DFT results

Neutral interstitial O (O_i) in hexagonal lanthanum oxysulfide [P-3m1] (30-site supercell, all Δμ = 0 relative to the elemental phases) was studied in MACE-MPA-0+D3(BJ) (machine-learned potential), where its formation energy equals -1.03 eV. ordered Mg0.5Zn0.5O [Pmmn] was studied in PBEsol, where its lattice constant a equals 3.008 Å, its lattice constant b equals 4.241 Å, its lattice constant c equals 5.987 Å, its density equals 5.292 g/cm³, its mean distance to the nearest neighbour equals 2.105 Å and its shortest distance between two atoms equals 2.099 Å. Within PBEsol, Sn4Cu [Ccce] (remark: doubtful: it includes the strain energy of another functional's geometry) is found to have a formation energy of 0.02 eV/atom. Within PBEsol, GaAl5N6(10-10) surface [P31m] (9.4 Å slab) is found to have a mean distance to the nearest neighbour of 1.850 Å, a distance between the film's outermost nuclei of 7.924 Å and a shortest distance between two atoms of 1.789 Å. Al2CuTi(100) surface [Imm2] (6.8 Å slab) was studied in PBE, where its surface energy equals 1.47 J/m2. Within PBE, a neutral N vacancy (V_N) (next to 3 Hf and 3 Ti) in Ti2HfN3 [P-3m1] (24-atom host supercell) is found to have a density of states within about 0.4 eV of the Fermi level of 0.421 states/eV per atom. Within PBE+D3(BJ), a nanosheet of InSbTe3 [R3m] (layer count 2) is found to have a mean distance to the nearest neighbour of 2.980 Å, a height between the outermost atoms of 16.92 Å and a mean spacing of the layers of 9.813 Å. A nanosheet of MoSeTe [P63mc] (layer count 2) was studied in HSE06, where its theoretical band gap equals 1.16 eV. CoFeSi4(11-20) surface [R-3m] (7.6 Å slab) was studied in PBE (remark: doubtful), where its mean distance to the nearest neighbour equals 2.313 Å, its distance between the film's outermost nuclei equals 5.954 Å and its shortest distance between two atoms equals 2.287 Å. The (110) surface of Cs2Ni3Se4 [Fmmm] (8.1 Å film) was studied in PBEsol+U (remark: doubtful: it includes the strain energy of another functional's geometry), where its surface energy equals 0.76 J/m2. A neutral O vacancy (V_O) (next to 1 Ge and 2 Sn) in ordered Sn0.5Ge0.5O2 [Cmmm] (24-site supercell, all Δμ = 0 relative to the elemental phases) was studied in SevenNet-l3i5 (machine-learned potential), where its formation energy equals 3.86 eV. Measurements on bulk MoP2 (orthorhombic Cmc21) find a band gap of 0 eV (metallic, no gap). The (010) surface of MoP2 [Cmc21] (22.5 Å film) was studied in WC, where its theoretical band gap equals 0.00 eV.